LaCuSn in P63/mmc by r2SCAN meta-GGA => plasma energy 2.0 eV, root mean square Fermi speed 0.49 ×10⁶ m/s, coupling weighted logarithmic mean phonon energy 11 meV, coupling weighted root mean square phonon energy 13 meV, lambda times mean square phonon energy 19 meV², phonon energy below which half of lambda lies 11 meV
Nb3Mo5 in Im-3m by r2SCAN meta-GGA => plasma energy 7.8 eV, root mean square Fermi speed 0.87 ×10⁶ m/s, coupling weighted logarithmic mean phonon energy 22 meV, coupling weighted root mean square phonon energy 24 meV, lambda times mean square phonon energy 150 meV², phonon energy below which half of lambda lies 24 meV
IrAuSn2 in P-3m1 by r2SCAN meta-GGA => plasma energy (a) 7.4 eV, plasma energy (c) 4.4 eV
YNi4P2 in P42/mnm by r2SCAN meta-GGA => plasma energy 2.6 eV, root mean square Fermi speed 0.22 ×10⁶ m/s, states of both spins at Fermi level 0.70 per eV per atom, electron phonon coupling lambda 0.31, transport electron phonon coupling 0.33, phonon energy below which half of the transport coupling lies 21 meV
LaPtGe in I41md by PBEsol+SOC => plasma energy 2.9 eV, root mean square Fermi speed 0.35 ×10⁶ m/s, states of both spins at Fermi level 0.59 per eV per atom, electron phonon coupling lambda 0.86, transport electron phonon coupling 0.95, phonon energy below which half of the transport coupling lies 8.0 meV [observed: electron–phonon coupling constant 0.67 (tetragonal LaPtSi-type, ordered ternary variant of alpha-ThSi2, by McMillan's formula, specific heat and Tc)]
Sc4AsTe3 in Cmmm by r2SCAN meta-GGA => plasma energy 3.0 eV, root mean square Fermi speed 0.38 ×10⁶ m/s, states of both spins at Fermi level 0.56 per eV per atom, electron phonon coupling lambda 0.31, transport electron phonon coupling 0.35, phonon energy below which half of the transport coupling lies 19 meV
BaRhIn2 in Cmcm by r2SCAN meta-GGA => plasma energy 3.9 eV, root mean square Fermi speed 0.59 ×10⁶ m/s, states of both spins at Fermi level 0.44 per eV per atom, electron phonon coupling lambda 0.38, transport electron phonon coupling 0.38, phonon energy below which half of the transport coupling lies 10 meV
Zr2GeSiTe2 in P-4m2 by r2SCAN meta-GGA => plasma energy 3.4 eV, root mean square Fermi speed 0.70 ×10⁶ m/s, states of both spins at Fermi level 0.22 per eV per atom, electron phonon coupling lambda 0.19, transport electron phonon coupling 0.21, phonon energy below which half of the transport coupling lies 24 meV